{"compound": "rhombohedral CdZn4Se5", "space_group": "No. 160", "method": "Stillinger-Weber (force field)", "remark": "without LO-TO splitting", "highest-frequency Γ mode without LO–TO splitting [cm^-1]": 331}
{"compound": "normal spinel magnesium aluminum oxide", "method": "RS-DDH", "calculated electronic band gap [eV]": 8.79}
{"compound": "TaAg3", "space_group": "P-6m2", "method": "DFT-r2SCAN", "intrinsic resistivity at 300 K [μΩ cm]": 14.8}
{"compound": "HfTi2S6", "space_group": "C2/m", "method": "rVV10", "ΔHf [eV/atom]": -1.51}
{"compound": "Hf3CO2", "space_group": "Immm", "system": "-2% biaxial strain in the (001) plane", "method": "DFT-r2SCAN", "density of states within about 0.2 eV of the Fermi energy [states/eV per atom]": 0.254, "strain energy [meV per atom]": 13.26, "direction-averaged in-plane stress σip (positive for tension) [GPa]": -9.373}
{"compound": "Cu2InAlS4", "space_group": "I-42m", "system": "-3% uniaxial strain along [001]", "method": "PET-OMAD-S (machine-learned potential)", "lowest zone-center optical phonon frequency (negative if imaginary) [cm^-1]": 68.82}
{"compound": "WZ indium(III) phosphide", "system": "uniaxially strained by -1.6% along [11-20]", "method": "DFT-r2SCAN", "average volume per atom [Å^3/atom]": 25.6, "expt.": "unstrained InP (F-43m): volume 25.03 Å³/atom (diffraction)"}
{"compound": "anatase titania", "space_group": "No. 141", "method": "GFN1-xTB (tight binding)", "average volume per atom [Å^3/atom]": 10.2, "expt.": "volume 11.36 Å³/atom (diffraction)"}
{"compound": "tetragonal Mn4GaC", "space_group": "No. 97", "method": "SevenNet-l3i5 (machine-learned potential)", "remark": "not the ground state; doubtful: it relaxed to a cell whose proportions differ from the given one's by over 8%", "average volume per atom [Å^3/atom]": 11.0}
{"compound": "Al3GaP2As2", "space_group": "Amm2", "method": "DFT-PBEsol", "average volume per atom [Å^3/atom]": 21.6}
{"compound": "trigonal Zr2PtS2Se4", "space_group": "No. 156", "method": "revTPSS", "remark": "doubtful: it includes the strain energy of another functional's geometry", "ΔHf [eV/atom]": -1.06}
{"compound": "ZrSnO4", "space_group": "Cmmm", "method": "DFT-HSE06", "average volume per atom [Å^3/atom]": 12.4}
{"compound": "rhombohedral Au8SeF6", "space_group": "No. 148", "method": "r²SCAN+D3(BJ)-ATM", "density of states within about 0.4 eV of the Fermi energy [states/eV per atom]": 0.287}
{"compound": "trigonal TlGa2Al3As6", "space_group": "No. 156", "method": "HISS", "average volume per atom [Å^3/atom]": 23.6}
{"compound": "tetragonal VMnGa", "space_group": "No. 107", "method": "DFT-r2SCAN", "D_calc [g/cm3]": 7.777, "mean NN distance [Å]": 2.459, "lattice parameter a [Å]": 2.967, "lattice parameter c [Å]": 8.520, "average of the 14 shortest interatomic distances from the Ga site [Å]": 2.725}
{"compound": "monoclinic Ga2SeS", "space_group": "No. 10", "method": "DFT-r2SCAN", "lowest zone-center optical phonon frequency (negative if imaginary) [cm^-1]": 58.15}
{"compound": "tetragonal In2GaP3", "space_group": "No. 119", "system": "external pressure of 2 GPa", "method": "DFT-r2SCAN", "average volume per atom [Å^3/atom]": 23.2}
{"compound": "orthorhombic Co4AlIn2Ge", "space_group": "No. 47", "system": "+4.5% biaxial (001) strain at constant perpendicular cell length", "method": "r²SCAN+rVV10", "magnetization M [Bohr magnetons per atom]": 0.41}
{"compound": "NaBrF2", "space_group": "P63/mmc", "method": "PET-MAD-S 1.6 (machine-learned potential)", "average volume per atom [Å^3/atom]": 18.1}
{"compound": "SbScSeSTe", "space_group": "Cm", "method": "AK13", "hole effective mass mh* harmonically averaged over directions [m0]": 0.595}
{"compound": "monoclinic In2SnGeTe4", "space_group": "No. 10", "method": "DFT-HSE06", "ΔHf [eV/atom]": -0.22}
{"compound": "trigonal InAl3Sb3As", "space_group": "No. 156", "method": "BEEF-vdW", "modulus of rigidity (Hill average) [GPa]": 25.16, "VRH-averaged elastic modulus E [GPa]": 63.94, "elastic stiffness coefficient c11 [GPa]": 81.67, "elastic stiffness coefficient c12 [GPa]": 33.23, "elastic stiffness coefficient c13 [GPa]": 21.93, "elastic stiffness coefficient c33 [GPa]": 100.6}
{"compound": "Mg3ZnO4", "space_group": "Pmm2", "system": "+3% biaxial strain in the (001) plane", "method": "DFT-r2SCAN", "average volume per atom [Å^3/atom]": 11.3}
{"compound": "trigonal SnGe7C4", "space_group": "No. 156", "system": "[11-20] axis strained by +1%, remaining dimensions unchanged", "method": "DFT-PBEsol", "remark": "without LO-TO splitting", "highest-frequency Γ mode without LO–TO splitting [cm^-1]": 658}